Simulation summary

Ta2WCu (P4/mmm), (110) surface, 4.6 Å film
functional: r²SCAN
calculated band gap: 0.00 eV

orthorhombic TiRh3In2 (Cmmm, no. 65)
functional: GGA-PBEsol
calculated band gap: 0.00 eV

PtO2 (Pa-3)
functional: WC
calculated band gap: 0.00 eV
experimental value: PtO2 (P-3m1): band gap 1.3 eV (film, optical)

TiTa2W2Mo4 (C2/m)
functional: HSE
calculated band gap: 0.00 eV

monoclinic ordered Hf0.5Zr0.5S2 (C2/c, no. 15)
functional: HSE06+D3
calculated band gap: 1.88 eV

CsAlTe2 (I4/mcm), (100) surface, 13.5 Å film
functional: LDA
calculated band gap: 2.08 eV

trigonal ordered CaCu2Si0.5Ge0.5(10-10) slab (P-3m1, no. 164), 10.6 Å film
functional: HSE
calculated band gap: 0.00 eV

trigonal TlHgInCl6 (P312, no. 149)
functional: HSE
calculated band gap: 3.63 eV

monoclinic Sc4Rh2CoPd (C2/m, no. 12)
functional: GGA-PBEsol
calculated band gap: 0.00 eV

orthorhombic Y3IrO7 (Cmcm, no. 63)
functional: HISS
remark: doubtful
calculated band gap: 1.59 eV

Ba3Pd3Cu, (001)-oriented slab, about 15 Å thick (on the ordered crystal's own axes), with Zn for the outermost Pd
functional: r²SCAN
calculated band gap: 0.00 eV

Au4Mg2SiGeS6Se2 (Cm)
functional: PBE0-1/3
calculated band gap: 2.79 eV

monoclinic VMoO5(010) slab (Cm, no. 8), 7.4 Å film
functional: GGA-PBEsol
calculated band gap: 0.20 eV
experimental value: bulk VMoO5 (P4/n): optical gap 0.9 eV (direct allowed plot, lower of two edges, photoacoustic spectroscopy)

Ca6La3AlGa2N3 (C2/m)
functional: HSE
calculated band gap: 0.00 eV

triclinic CaTiPbO5 (P-1, no. 2)
functional: HSE
calculated band gap: 2.65 eV

orthorhombic YCoGe2(001) slab (Cmcm, no. 63), 8.2 Å film
functional: r²SCAN
calculated band gap: 0.00 eV

hexagonal YPtSn(10-10) slab (P-62m, no. 189), 12.9 Å film
functional: r²SCAN
calculated band gap: 0.00 eV

tetragonal La2Ta2O5Se2(101) slab (I4/mmm, no. 139), 4.0 Å film
functional: HSE
calculated band gap: 0.00 eV

cubic ZrPtZn2(110) slab (F-43m, no. 216), 8.9 Å film
functional: HSE
calculated band gap: 0.00 eV

tetragonal Sc5Co4Pd(110) slab (P4/mmm, no. 123), 6.5 Å film
functional: r²SCAN+rVV10
calculated band gap: 0.00 eV

MgY2Au, (110)-oriented slab, about 8 Å thick, with Cu for the outermost Au
functional: HSE
calculated band gap: 0.00 eV

hexagonal Sc4ZnC2Bi (P-6m2, no. 187)
functional: HSE
calculated band gap: 0.00 eV

tetragonal Nb5Mo4(110) slab (I4/mmm, no. 139), 13.6 Å film
functional: HSE03
calculated band gap: 0.00 eV

monoclinic RbAg3Te2(110) slab (C2/m, no. 12), 8.7 Å film
functional: GGA-PBEsol
calculated band gap: 0.83 eV